We ran DFT-PBEsol on trigonal Hf3ScBi2As2 (No. 156) (remark: without LO-TO splitting) and found that its highest zone-center phonon frequency is 256 cm⁻¹.

When tetragonal CuGa2Te4 (No. 121) (Fmm2 symmetry before geometry optimization) is calculated with PET-OMAD-S (machine-learned potential) (remark: without LO-TO splitting), the highest zone-center phonon frequency is 224 cm⁻¹.

We ran rVV10 on trigonal SnVS4 (No. 164) (remark: without LO-TO splitting) and found that its highest zone-center phonon frequency is 356 cm⁻¹.

When V10Cr (C2/m) is calculated with DFT-PBEsol (remark: without LO-TO splitting), the highest zone-center phonon frequency is 270 cm⁻¹.

When orthorhombic Zr2MoGe6 (No. 21) is calculated with DFT-PBEsol (remark: without LO-TO splitting), the highest zone-center phonon frequency is 264 cm⁻¹.

When rock-salt InN (Fm-3m) (-0.8% biaxial strain in the (001) plane) is calculated with DFT-PBEsol (remark: without LO-TO splitting), the highest zone-center phonon frequency is 305 cm⁻¹. Experiment gives InN (F-43m) a highest zone-centre phonon of 457 cm⁻¹ (film, Raman scattering).

When tetragonal BaAuSeF (No. 129) is calculated with DFT-r2SCAN (remark: without LO-TO splitting), the highest zone-center phonon frequency is 259 cm⁻¹.

We ran vdW-DF-cx on Ba2HfOS3 (Immm) (remark: without LO-TO splitting) and found that its highest zone-center phonon frequency is 398 cm⁻¹.

When monoclinic Rb2Pb3Te5 (No. 12) is calculated with PET-MAD-S 1.6 (machine-learned potential) (remark: without LO-TO splitting), the highest zone-center phonon frequency is 122 cm⁻¹.

We ran DFT-PBEsol on tetragonal Mn4FePtNi4 (No. 99) (remark: without LO-TO splitting) and found that its highest zone-center phonon frequency is 291 cm⁻¹.

When tetragonal Cs2TeCl4I2 (No. 87) is calculated with PET-OMat-S (machine-learned potential) (remark: without LO-TO splitting), the highest zone-center phonon frequency is 249 cm⁻¹.

We ran PET-OMat-S (machine-learned potential) on CuAuInSn2 (P3m1) (remark: without LO-TO splitting) and found that its highest zone-center phonon frequency is 173 cm⁻¹.

When RuPd4IrSi3 (Amm2) is calculated with DFT-r2SCAN (remark: without LO-TO splitting), the highest zone-center phonon frequency is 411 cm⁻¹.

We ran DFT-HSE06 on tetragonal Nb5Au3 (No. 123) (remark: without LO-TO splitting) and found that its highest zone-center phonon frequency is 250 cm⁻¹.

We ran MACE-MPA-0 (machine-learned potential) on orthorhombic SrPbSi (No. 62) (remark: without LO-TO splitting) and found that its highest zone-center phonon frequency is 191 cm⁻¹.

We ran EAM (force field) on hexagonal Co4NiCu (No. 174) (remark: without LO-TO splitting) and found that its highest zone-center phonon frequency is 311 cm⁻¹.

When tetragonal TaBAsO (No. 129) is calculated with MACE-MPA-0 (machine-learned potential) (remark: doubtful: it relaxed to a cell whose proportions differ from the given one's by over 8%; without LO-TO splitting), the highest zone-center phonon frequency is 654 cm⁻¹.

When monoclinic ordered In1.5Ga2.5C3 (No. 6) is calculated with PET-MAD-S 1.6 (machine-learned potential) (remark: without LO-TO splitting), the highest zone-center phonon frequency is 725 cm⁻¹.

When tetragonal La2Rh4IrAs3 (No. 115) is calculated with DFT-r2SCAN (remark: without LO-TO splitting), the highest zone-center phonon frequency is 235 cm⁻¹.

When hexagonal scandium phosphide (No. 194) is calculated with DFT-PBEsol (remark: without LO-TO splitting), the highest zone-center phonon frequency is 342 cm⁻¹.

When CdSrSc4O8 (P-31m) is calculated with DFT-PBEsol (remark: without LO-TO splitting), the highest zone-center phonon frequency is 857 cm⁻¹.

When SrCaRu2O6 (P4/mmm) is calculated with SevenNet-0 (machine-learned potential) (remark: without LO-TO splitting), the highest zone-center phonon frequency is 637 cm⁻¹.

We ran MACE-MPA-0 (machine-learned potential) on Rb2BaPtO4 (I-4m2) (remark: without LO-TO splitting) and found that its highest zone-center phonon frequency is 594 cm⁻¹.

We ran optB88-vdW on rhombohedral NaBrF6 (No. 166) (remark: without LO-TO splitting) and found that its highest zone-center phonon frequency is 552 cm⁻¹.